Q: What does vdW-DF-cx give for intermetallic FeGa (No. 191)?
A: The net spin moment is 0.87 μ_B/atom.

Task: estimate the r²SCAN result for ScAl5N6 (scandium aluminum nitride) (No. 115).
Answer: lowest zone-center optical phonon frequency (negative if imaginary) 127.8 1/cm, direction-averaged lattice contribution to the thermal conductivity at 300 K 108.1 W m⁻¹ K⁻¹, κph(300 K) perpendicular to the c axis 139.2 W m⁻¹ K⁻¹, c-axis lattice thermal conductivity at 300 K 45.77 W m⁻¹ K⁻¹ and average lattice thermal conductivity of the isotopically pure crystal at 300 K 108.2 W m⁻¹ K⁻¹

Q: What does LDA give for rutile PbO2 (+0.5% biaxial strain in the (110) plane)?
A: The E(ε) − E(0) is 0.825 meV atom⁻¹ and the average in-plane stress (tensile positive) is 1.966 GPa.

Task: estimate the PBEsol result for intermetallic WPtHg (No. 129) (on the lattice of WPtAg).
Answer: DOS within ~0.2 eV of EF 0.484 states/eV per atom

Q: What does PET-OMat-S (machine-learned potential) give for K2Ag2ThS4 (potassium silver thorium sulfide) (No. 12)?
A: The V/N is 25.7 Å³ per atom.

Task: estimate the LDA result for NaGaO2 (I-42d) (-3% biaxial strain in the (100) plane).
Answer: V/N 11.9 Å³ per atom
When unstrained NaGaO2 (Pna21) is measured, the volume is 13.12 Å³/atom (diffraction).

Task: estimate the BLYP result for Rb2Cs2HgP2 (rubidium cesium mercury phosphide) (No. 166).
Answer: me* 0.27 m_e

Q: What does r2SCAN+rVV10 give for BiGa3SeTe5 (No. 8) (on the lattice of BiSb3SeTe5) (remark: without LO-TO splitting)?
A: The ω_max(Γ) is 222 1/cm.

Task: estimate the r²SCAN result for ordered Hf0.5Ti0.5Te2 (No. 119).
Answer: V/N 30.6 Å³ per atom

Task: estimate the HSE06 result for AlIn3P2As2 (No. 160).
Answer: E_f -0.40 eV per atom

Task: estimate the r²SCAN result for intermetallic BaSr2Zn (No. 99).
Answer: bulk resistivity × MFP, c direction 23.94 10⁻¹⁶ Ω m²

Q: What does r2SCAN+SOC give for ordered SrGa1.5Al0.5 (No. 8)?
A: The V/N is 23.7 Å³ per atom.

Task: estimate the PBEsol result for CaCdCu4O6 (calcium cadmium copper oxide) (No. 25) (-3% biaxial strain in the (100) plane).
Answer: V/N 11.4 Å³ per atom

Task: estimate the HSE06+D3 result for BClBrI (No. 11).
Answer: lattice parameter a 6.718 angstrom, b lattice parameter 7.349 angstrom, lattice constant c 6.756 angstrom, ρ_calc 2.869 g/cm3, mean nearest-neighbor separation 1.867 angstrom and β angle of the conventional unit cell 118.6 degrees

Task: estimate the optB88-vdW result for Cs5AuO2Se (P4/mmm).
Answer: calculated E_gap 0.96 eV

Task: estimate the optPBE-vdW result for KAlPH (P63mc) (remark: without LO-TO splitting).
Answer: ω_max(Γ) 1638 1/cm

Task: estimate the PBEsol result for CsK2F3 (cesium potassium fluoride) (No. 164).
Answer: G_Hill 15.33 GPa, Hill-averaged Young's modulus 39.32 GPa, elastic tensor component C11 49.12 GPa, elastic tensor component C12 18.71 GPa and elastic tensor component C13 22.49 GPa

Task: estimate the HSE06 result for FeB-type HfSi (No. 62) (at 7.5 GPa).
Answer: DOS within ~0.2 eV of EF 0.164 states/eV per atom

Q: What does Stillinger-Weber (force field) give for Cd2HgSTe2 (Cm) (remark: without LO-TO splitting)?
A: The ω_max(Γ) is 348 1/cm.

Q: What does LDA give for Al4PAsSb2 (No. 25)?
A: The calculated E_gap is 0.96 eV.

Q: What does LDA give for intermetallic Au2Al (No. 225)?
A: The V/N is 17.6 Å³ per atom.

Task: estimate the PBEsol result for Ca3ZnO (Pm-3m).
Answer: E_f -1.25 eV per atom

Task: estimate the PBEsol result for intermetallic CoCuAl2 (No. 123) (on the lattice of TiCuAl2) (remark: doubtful: two programs disagree under PBEsol).
Answer: in-plane ρλ product 11.04 10⁻¹⁶ Ω m²

Q: What does HSE06 give for La2S3 (lanthanum sulfide) (No. 12)?
A: The calculated direct gap Eg,dir is 3.000 eV.
As measured, La2S3 (γ, Th3P4-defect structure, I-43d) has an optical gap of 2.8 eV.

Task: estimate the r²SCAN result for FeB-type TiSi (Pnma) (+0.5% biaxial strain in the (001) plane).
Answer: lowest zone-center optical phonon frequency (negative if imaginary) 174.2 1/cm

Task: estimate the r²SCAN result for BaSrMo2O8 (Pm) (-0.8% biaxial strain in the (100) plane).
Answer: V/N 16.3 Å³ per atom

Q: What does GAM give for CdTa2O6 (cadmium tantalum oxide) (No. 44) (remark: without LO-TO splitting)?
A: The ω_max(Γ) is 883 1/cm.

Task: estimate the PET-OMat-S (machine-learned potential) result for intermetallic CdAu5Al (No. 123) (remark: without LO-TO splitting).
Answer: ω_max(Γ) 279 1/cm

Q: What does r2SCAN+rVV10 give for SrPdAlSi2 (strontium palladium aluminum silicide) (No. 119)?
A: The E_f is -0.64 eV per atom.

Task: estimate the r²SCAN result for KScHf2O6 (potassium scandium hafnium oxide) (No. 44).
Answer: hole effective mass (harmonic mean over directions) 1.127 m_e

Q: What does SevenNet-l3i5 (machine-learned potential) give for ReO3-type ScF3?
A: The V/N is 16.8 Å³ per atom.
Experimentally, it has a volume of 16.15 Å³/atom (300 K, diffraction).

Task: estimate the MACE-MPA-0 (machine-learned potential) result for intermetallic La4CuIn3 (No. 25).
Answer: bulk elastic modulus 37 GPa